Computed values

## tetragonal Nb3B2 [P4/mbm, No. 127], (1 0 1) facet, 5.8 Å thick layer
r2SCAN+SOC results
remark: doubtful: it includes the strain energy of another functional's geometry
surface energy per unit area: 3.46 J/m2

## monoclinic lanthanum pyrosilicate [C2/m, No. 12], (1 1 0) facet, 11.4 Å thick layer
DFT-HSE06 results
electron affinity: 1.04 eV

## orthorhombic KAuSe [Cmcm, No. 63], (1 0 0) facet, 9.7 Å thick layer
DFT-PBEsol results
computed bandgap: 1.77 eV

## orthorhombic ScTi3AsP [Amm2, No. 38]
PET-OMAD-S (machine-learned potential) results
V/N: 15.8 Å3/atom

## Fe5Co3Pd2 [P4/mmm], (101) surface, 10.8 Å film
PET-OMat-S (machine-learned potential) results
surface energy per unit area: 2.23 J/m2

## chalcopyrite copper thiogallate, point defect Sn_Ga, 1 out of 8
SevenNet-l3i5 (machine-learned potential) results
substitution energy: 1.30 eV

## trigonal HfTaSSe3 [P3m1, No. 156], point defect Br_S, 1 out of 4
rVV10 results
substitution energy: -0.35 eV

## Heusler NbCo2Al [Fm-3m, No. 225], point defect Ge_Al, 1 out of 8
DFT-PBEsol results
remark: doubtful: the average over energy may be far from the value at the Fermi level itself, and can even change the other way
near-EF spin polarization: -6.44 %

## NiAu2In [I4/mmm], (100) surface, 4.0 Å film
BEEF-vdW results
electronic density of states near the Fermi level (within about 0.2 eV): 0.573 states/eV per atom

## Fe2Co8Ni5Pd [Cm]
DFT-PBEsol results
formation enthalpy: 0.03 eV/atom

## monoclinic Sn5Ge4Si3 [Pm, No. 6], point defect V_Si^0 (next to 4 Sn), 24-atom cell, chemical potentials of the pure elements
r2SCAN+rVV10+SOC results
remark: doubtful: it includes the strain energy of another functional's geometry
defect formation energy: 0.97 eV

## spinel magnesium scandium selenide, point defect V_Sc^0, 28-atom supercell
DFT-r2SCAN results
remark: doubtful: the cell, or its vacuum, may be too small for this result
computed width of the largest electronic gap close to EF: 1.444 eV
experiment: MgSc2Se4 (Fd-3m): optical gap 2.3 eV (a weak edge, below a stronger one near 2.8 eV, at 295 K, from a Tauc plot of absorption, on a powder)